Computed values

HSE06 hybrid DFT predicts that tetragonal Sr2Cu2ZnO2Se2 in No. 139 has a computed largest gap near EF of 1.968 eV and a computed HOMO-LUMO gap of 1.968 eV. As measured, it has a band gap of 2.2 eV.
HSE06 hybrid DFT predicts that the Ga(Bi) defect in monoclinic Ba2BiTaO6 (substitution level 1/4) has a computed largest gap near EF of 4.190 eV and a computed HOMO-LUMO gap of 4.190 eV. Experimentally, Ba2BiTaO6 (R-3) has a band gap of 3.2 eV (film, 40 nm, optical absorption).
DFT (PBEsol) predicts that the v(Te)[0] defect (site 2 of 4) in monoclinic CdZn4SeTe4 in No. 8 (simulation box of 30 atoms) has a computed largest gap near EF of 0.811 eV and a computed HOMO-LUMO gap of 0.811 eV.
r²SCAN50 gives NaLa2TlTe4 in P2/m a computed largest gap near EF of 3.518 eV and a computed HOMO-LUMO gap of 3.518 eV.